orthorhombic TlO(OH) (Pmn21, orthorhombic) by hybrid DFT (HSE06) => theoretical band gap 1.2 eV
orthorhombic RbGe3As3 (Pnma, orthorhombic) by DD-r2SCANH with spin-orbit coupling => theoretical band gap 1.4 eV
Sn5Se6 (C2/m) by r2SCAN+rVV10 => theoretical band gap 0.0 eV
monoclinic Li5Ni2Fe5O12 (C2, monoclinic) by hybrid DFT (HSE06) => theoretical band gap 2.7 eV
SrCa(O2)2 (C2/m) by hybrid DFT (HSE06) => theoretical band gap 4.9 eV
orthorhombic CdCr2SeS3 (Imm2, orthorhombic) by hybrid DFT (HSE06) => theoretical band gap 1.7 eV
PbFCl-type barium fluorobromide by hybrid DFT (HSE06) => theoretical band gap 6.1 eV; vs experiment: band gap = 8.3 eV (excitation spectrum threshold)
monoclinic BaHg8 (C2/m, monoclinic) by DFT (r2SCAN) => theoretical band gap 0.0 eV